DFT results

* AuCuSn₂ [P3̄m1, trigonal], +1.5% axial strain in the [0001] direction: LDA (VWN) calculated band gap 0.0 eV
* indium monoselenide [P6₃mc, hexagonal]: PET-MAD-S 1.6 (machine-learned potential) energy relative to the I4/mcm structure 177.0 meV/atom
* zirconium titanate [Cmmm, orthorhombic], -1.5% axial strain in the [001] direction: LDA volume 11 Å³/atom
* Sr₂CaMoO₆ [Fm3̄m, cubic]: SevenNet-0 (machine-learned potential) volume 15 Å³/atom; vs experiment: Sr2CaMoO6 (P21/c): volume 13.79 Å³/atom (diffraction)